Calculated properties

At the LDA level, the (010) surface of Sc2S2Te in Immm, orthorhombic (t_film = 5.1 Å) shows an electron affinity of 4.26 eV.
At the HSE06 level, the (10-11) surface of corundum-type V2O3 in R-3c, rhombohedral (t_film = 7.9 Å) (remark: doubtful) shows an electron affinity of 3.67 eV.
According to rSCAN, the (101) surface of BaPbCl4 in P4/mmm (4.1 Å film) has an electron affinity of 3.69 eV.
According to r²SCAN+rVV10, a two-dimensional (2D) nanosheet of ZrSHBr (remark: doubtful) has an electron affinity of 4.59 eV.
When Zn0.8Mg0.2O (P63mc) is measured, the electron affinity is 3.7 eV (film, UPS and UV-vis Tauc gap). At the TASK level, the (010) surface of MgZn4O5 in Immm (6.4 Å film) shows an electron affinity of 2.02 eV.
According to GGA-PBEsol, the (010) surface of MgCd2STe2 in Imm2, orthorhombic (t_film = 19.9 Å) has an electron affinity of 4.18 eV.
At the HSE06 level, the (001) surface of clinopyroxene SrCoGe2O6 (t_film = 7.9 Å) shows an electron affinity of 2.62 eV.
According to HSEsol, the (010) surface of Ge2Bi2Se5 in Cm, monoclinic (t_film = 8.6 Å) has an electron affinity of 4.30 eV.
According to HSE12, the (11-20) surface of ScAlN2 in P3m1, trigonal (t_film = 6.6 Å) has an electron affinity of 1.73 eV.
At the TASK level, bromine replacing iodine (BrI) in a sheet of ThNI (dopant: Br, 12.5%) shows an electron affinity of 2.44 eV.
At the GGA-PBEsol level, the (10-10) surface of ScGaN2 in R-3m, rhombohedral (t_film = 3.6 Å) shows an electron affinity of 3.49 eV.
According to HSE06, the (10-10) surface of CaAuSb in P63mc (12.1 Å film) has an electron affinity of 3.67 eV.
According to r²SCAN, the (100) surface of MgCd2O3 in Cmc2_1, orthorhombic (t_film = 10.5 Å) has an electron affinity of 4.47 eV.
According to HSE06, the (11-20) surface of TlCdSbBr6 in P312, trigonal (t_film = 7.1 Å) has an electron affinity of 3.33 eV.
At the rev-vdW-DF2 level, a two-dimensional (2D) nanosheet of TiSn3S7Se in Pm, monoclinic (1L) shows an electron affinity of 6.13 eV.
At the r²SCAN+rVV10 level, a two-dimensional (2D) nanosheet of C3NH5Br in P-1, triclinic (layer count 2) shows an electron affinity of 2.90 eV.
At the GGA-PBEsol level, the (100) surface of CsRbCaCl4 in I4mm, tetragonal (t_film = 10.6 Å) shows an electron affinity of 1.34 eV.
At the BEEF-vdW level, the (11-20) surface of Ga3AlP2Sb2 in R3m, rhombohedral (t_film = 6.1 Å) shows an electron affinity of 4.97 eV.
According to HISS, a two-dimensional (2D) nanosheet of VSnS4 in P2/c, monoclinic (1L) (remark: doubtful: this k-mesh is coarse for a metal) has an electron affinity of 5.73 eV.
According to SCAN+rVV10, the (11-20) surface of InAl3As3Sb in R3m, rhombohedral (t_film = 10.4 Å) has an electron affinity of 4.33 eV.
At the r²SCAN level, the (100) surface of In2Ga3AsSb4 in Imm2 (6.6 Å film) shows an electron affinity of 4.52 eV.
At the r²SCAN level, the (11-20) surface of MgLa2VO6 in R-3, rhombohedral (t_film = 11.1 Å) shows an electron affinity of 3.64 eV.
At the GGA-PBEsol level, the (11-20) surface of SrTa2O6 in P-31m (7.9 Å film) shows an electron affinity of 3.32 eV.
At the HSE06+D3 level, a two-dimensional (2D) nanosheet of HfSnPtSe6 in Cm, monoclinic (layer count 2) shows an electron affinity of 4.59 eV.